compound & space group & case & measured & theory & remark & work function φ [eV] \\
\hline
IrSi(101) slab & Pnma & outer planes as cut: Ir2/Ir2/Si/Si at depths of 0.0/1.7/1.9/2.5 Å, axes: 5.6 × 3.3 × 6.3 Å & IrSi (Pnma): work function 5.08 eV (photoemission in UHV) & optB88-vdW//rev-vdW-DF2 & not checked against measurements & 5.1 \\
Si$_2$W(001) slab & I4/mmm & outer planes as cut: Si/W/Si/Si at depths of 0.0/1.3/2.6/3.9 Å, axes: 3.2 × 3.2 × 7.9 Å & Si2W (I4/mmm): work function 4.7 eV (approximate mid-value of reported values) & RPBE//rev-vdW-DF2 & not checked against measurements & 4.5 \\